With HSE, we obtain for trigonal Sc₂CF₂ [P-3m1, no. 164] a calculated smallest direct band-gap energy E_g,dir of 2.38 eV.

With HSE, we obtain for monoclinic K₃Fe₂GaO₆ [P2₁, no. 4] a calculated band-gap energy of 4.40 eV.

With r²SCAN, we obtain for rhombohedral BaAgNiMn₃F₁₁ [R3c, no. 161] a density of 4.96 g cm⁻³, an energy relative to competing phases of 63 meV atom⁻¹ and an E_coh of 4.49 eV per atom.

Calculations on monoclinic CsYMo₂O₈ [P2/c, no. 13] with r2SCAN+rVV10 yield a shear modulus of 16.3 GPa and a Young's modulus E of 43.7 GPa.

Calculations on cubic HfMn₃Rh₄ [Im-3m, no. 229] with r²SCAN yield an average volume per atom of 14.8 Å^3/atom.

Calculations on monoclinic SrAl₃Ge₂ [C2/m, no. 12] with the learned potential PET-MAD, at its own relaxed structure and not DFT's yield a volume V after geometry optimisation with a machine-learned force field of 22.26 Å^3/atom, an E_f (MLIP energies, MLIP-relaxed geometries) of -0.379 eV per atom and a MLIP energy above competing phases (MLIP-relaxed structures) of 40 meV atom⁻¹.

With r²SCAN, we obtain for monoclinic Nb₄Si [C2/m, no. 12] a density of 7.73 g cm⁻³, an energy relative to competing phases of 66 meV atom⁻¹, an E_coh of 6.41 eV per atom and an electronic DOS g(E_F) of 0.73 per eV per atom. Experiment gives Nb4Si (phase not stated) a density of 8.01 g/cm³ (pycnometric).

Calculations on trigonal Li₂Fe₂Os₂O₉ [P-3c1, no. 165] with r²SCAN yield a site magnetic moment (max.) of 3.72 Bohr magnetons and a magnetization of 0.92 T.

Calculations on millerite (NiS) [R3m] with derived from a Pourbaix diagram (r2SCAN, with tabulated energies of ions and oxides) yield a largest thermodynamic driving force for aqueous decomposition at pH 14 over the −0.2 to 0.2 V potential window, normalized per Ni atom of 0.51 eV.

Calculations on tetragonal Fe₆Zn [P4/nmm, no. 129] with r²SCAN yield a magnetic moment per atom of 0.00 μB per atom.

Calculations on orthorhombic Ta₆Mo₁₂Ga₅AlB₂₄ [Pmmm, no. 47] with r²SCAN yield an average volume per atom of 10.3 Å^3/atom.

Calculations on monoclinic CuAs₂ [P2₁/c, no. 14] (gap: HSE06, wavelength: 589, thickness: 500) with r2SCAN with independent particles and HSE06's gap, at long wavelengths yield an index of refraction n(λ → ∞) at the independent-particle level of 4.05 and an independent-particle birefringence Δn in the long-wavelength limit of 0.349.

Calculations on orthorhombic Cu₂MgGeSe₄ [Pmn2₁, no. 31] (light: sun, lifetime: 1, gap: HSE06, bands: semilocal) with AMSET (on r2SCAN's bands) yield a μ_n in the cell of 1118.1 cm2/V·s and a hole mobility μ_p in the solar cell of 92.7 cm2/V·s.

With r2SCAN+rVV10, we obtain for monoclinic GeC [P2₁/m, no. 11] a magnetic moment per atom of 0.00 μB per atom.

Calculations on Be19B2C9 [R3m] with r2SCANh yield an average volume per atom of 6.7 Å^3/atom.

With HSE, we obtain for BaSrCu2S3 [P212121] a calculated smallest direct band-gap energy E_g,dir of 2.45 eV and a density of 4.66 g cm⁻³.

With HSE, we obtain for tetragonal NbB [I4₁/amd, no. 141] a calculated band-gap energy of 0.00 eV. As measured, NbB (B_f, Cmcm) has a band gap of 0 eV (a metal, no gap).

Calculations on HfTa2Si2N6 [R-3m] (plane: (0 0 1), along: 1 0 0) with r²SCAN yield an ideal shear strength on the (001) plane along the a axis of 1.1 GPa and a shear strain at peak stress of 3 %.

With r²SCAN, we obtain for rhombohedral YCrS₃ [R3c, no. 161] a site magnetic moment (max.) of 2.77 Bohr magnetons, a magnetization of 0.34 T and a min(E_non-FM) − E_FM of 4 meV per magnetic atom.

With r2SCAN+U, we obtain for monoclinic Cd₂Mn₃O₈ [C2/m, no. 12] a calculated smallest direct band-gap energy E_g,dir of 1.84 eV.

With r²SCAN, we obtain for orthorhombic TbFe₂SiC [Cmcm, no. 63] a density of 7.58 g cm⁻³, an energy relative to competing phases of -16 meV atom⁻¹ and an electronic DOS g(E_F) of 0.35 per eV per atom.

Calculations on monoclinic Li₁₁MgFe₁₂Se₁₂S₁₂ [C2, no. 5] with r2SCAN+rVV10 yield a density of 3.45 g cm⁻³, an energy relative to competing phases of 30 meV atom⁻¹ and an E_coh of 3.92 eV per atom.

Calculations on orthorhombic Cu₂S [Cmc2₁, no. 36] with r²SCAN yield an average volume per atom of 16.1 Å^3/atom. Measurements on Cu2S (P43212) find a volume of 15.02 Å³/atom (diffraction).

Calculations on FeIn2Si [Cm] with r²SCAN yield a heat of formation of -0.04 eV per atom.

With r²SCAN, we obtain for orthorhombic MgAl₂SiN₄ [Pmn2₁, no. 31] a calculated smallest direct band-gap energy E_g,dir of 5.09 eV.

Calculations on hexagonal Mo₂MnIr₉ [P6₃/mmc, no. 194] with r2SCAN+rVV10 yield a site magnetic moment (max.) of 3.63 Bohr magnetons, a magnetization of 0.24 T, a magnitude of the spin polarization at the Fermi level of 40 % and a min(E_non-FM) − E_FM of 14.2 meV per magnetic atom.

With r²SCAN, we obtain for Ta8Mn7In5 [P-4m2] a density of 11.73 g cm⁻³, an energy relative to competing phases of 30 meV atom⁻¹, an E_coh of 4.97 eV per atom and an electronic DOS g(E_F) of 0.28 per eV per atom.

Calculations on orthorhombic Cr₃CoB₂ [Fmm2, no. 42] with HSE yield a calculated band-gap energy of 0.00 eV.

Calculations on monoclinic Fe₂Au₅As₃ [Pm, no. 6] with r2SCAN+rVV10 yield an average volume per atom of 16.4 Å^3/atom.

Calculations on FeNi3 [P63/mmc] with r²SCAN yield a magnetization μ_0M (r2SCAN) of 1.41 T.

With r²SCAN, we obtain for Ga2TeSe2 [I41md] a high-frequency dielectric constant ε_∞ (r2SCAN) of 6.43.

With HSE, we obtain for monoclinic Al₃O₅H [C2/c, no. 15] a calculated band-gap energy of 8.04 eV.